DFT results

With HSE06@PBE, we obtain for a (110) slab of zinc-blende InP (16.6 Å thick layer) a theoretical band gap of 1.65 eV. Experiment gives bulk InP (zincblende, F-43m) a band gap of 1.42 eV (0 K). With DFT-PBE, we obtain for a (010) slab of orthorhombic NiSi (space group Pnma, #62) (10.2 Å thick layer) a theoretical band gap of 0.00 eV. In experiments on bulk NiSi (Pnma), the band gap is 0 eV (a metal, no gap). With DFT (LDA), we obtain for AlN (space group P-6m2) (remark: doubtful: it relaxed to a cell whose proportions differ from the given one's by over 8%) a theoretical band gap of 1.78 eV. In experiments on AlN (phase not stated), the band gap is 5.9 eV (298 K, listed as indirect). With PBE+D3, we obtain for a sheet of In2SeS (space group R3m) (2 layers) a theoretical band gap of 1.16 eV. With HSEsol, we obtain for ordered Mg0.4Zn0.6S (space group R3m, #160) a theoretical band gap of 3.48 eV. Calculations on KF (space group Fm-3m) with PBE+D3(BJ) yield a theoretical band gap of 6.28 eV. In experiments on it, the band gap is 10.8 eV. Calculations on ordered Hf0.5Zr0.5O2 (space group P2_1/c, #14) with DFT (LDA) yield a theoretical band gap of 3.68 eV. With HSEsol, we obtain for PbSi2N4 (space group Cc) a theoretical band gap of 1.96 eV.